First-principles data

formula, symmetry, system, theory, average volume per atom [Å3/atom], experiment
Zr5Ga2Si, No. 63, -, r2SCAN, 20.0, -
Sc2Co3Si5, No. 15, -, r2SCAN, 13.6, -
K2Zn3S4, No. 72, -, r2SCAN, 22.8, -
TbErH4, P4/mmm, -, r2SCAN, 11.4, -
ordered Na0.2Li0.8H, No. 87, -, r2SCAN, 9.3, -
CaAcNi4, No. 216, -, r2SCAN, 16.2, -
Ca2(CN2)Cl2, C2/m, -, r2SCAN, 18.3, -
Hf3Nb2B6, No. 65, -, r2SCAN, 11.5, -
Li2SeO4, No. 70, -, r2SCAN+D4, 11.0, Li2SeO4 (R-3): volume = 12.41 Å³/atom (diffraction)
PtCu, No. 221, -, r2SCAN, 13.4, -
HfPd2, I4/mmm, -, r2SCAN, 16.8, -
CaSm2CF4, No. 166, -, r2SCAN, 15.0, -
LaPdBi, No. 186, -, r2SCAN+rVV10, 26.0, -
NaTlF4, No. 123, -, r2SCAN, 12.9, -
HfSeS, No. 11, -, r2SCAN+rVV10, 24.0, -
ordered Ge0.6Si0.4Te, No. 8, -, r2SCAN, 26.9, -
ThNAt, No. 129, -, r2SCAN+D4, 27.8, -
LaNiAs, P-6m2, -, PBE, 20.8, -
marcasite-type OsSb2, -, -, r2SCAN+rVV10, 21.4, "volume = 21.24 Å³/atom (298 K, diffraction)"
LaCu, No. 221, -, PBE, 24.6, -
Lu4Pd3, No. 147, -, r2SCAN, 22.4, -
Yb2MgSi2, No. 127, -, r2SCAN+rVV10, 21.5, -
RbVO3, No. 57, -, r2SCAN, 17.2, volume = 17.18 Å³/atom (diffraction)
Ge9As, No. 156, -, PBEsol, 22.4, -
LiEuF3, No. 221, -, r2SCAN, 11.1, -
SrCdSnS4, No. 82, -, r2SCAN, 26.4, -
ErOs2, No. 227, -, r2SCAN, 17.6, -
TlSbF8, P-1, -, optB86b-vdW, 14.3, -
Na3DyCl6, No. 5, -, r2SCAN+rVV10, 25.7, "Na3DyCl6 (P21/c): volume = 25.48 Å³/atom (293 K, diffraction)"
YIrI, P-3m1, no spin, r2SCAN+rVV10, 29.2, -
Hg2GeO4, No. 68, -, r2SCAN+rVV10, 13.5, Hg2GeO4 (Fddd): volume = 14.35 Å³/atom (diffraction)
BiSbS3, No. 62, -, r2SCAN, 26.1, -